Calculated properties

| Formula | Symmetry | System | Method | Remark | Result | experimental value |
|---|---|---|---|---|---|---|
| gallium(III) arsenide (GaAs) | - | +4.5% axial strain along [110] at fixed cross-section | bond-order (force field) | without LO-TO splitting | top optical phonon 290 cm-1 | unstrained GaAs (F-43m): highest zone-centre phonon 268.2 cm⁻¹ (far-infrared ellipsometry) |
| ordered NaTa0.5Nb0.5O3 | #123 | - | WC | doubtful | mean electron mass 0.40 m_e | - |
| Hf2N2S | P63/mmc | -4.5% biaxial strain in the (0001) plane, other dimensions held | RPBE | - | mean electron mass 0.40 m_e | - |
| PbSiCS | R3m | at 2 GPa | RPBE | - | computed smallest direct gap 0.495 eV | - |
| ordered NbWS2.5Te0.5Se | #6 | - | r²SCAN+D3(BJ) | - | density of states within about 0.4 eV of the Fermi level 0.316 states/eV per atom | - |
| Ga7AlN8 | P3m1 | +1% biaxial strain in the (0001) plane | GFN1-xTB (tight binding) | - | volume 13.1 Å³/atom | - |
| CeNi4Si | Cmmm | - | PBE | - | computed band gap 0.00 eV | - |
| ordered Pt2Ge1.5Si1.5 | #187 | +3% axial strain along [11-20] at fixed cross-section | r2SCAN | - | computed band gap 0.00 eV | - |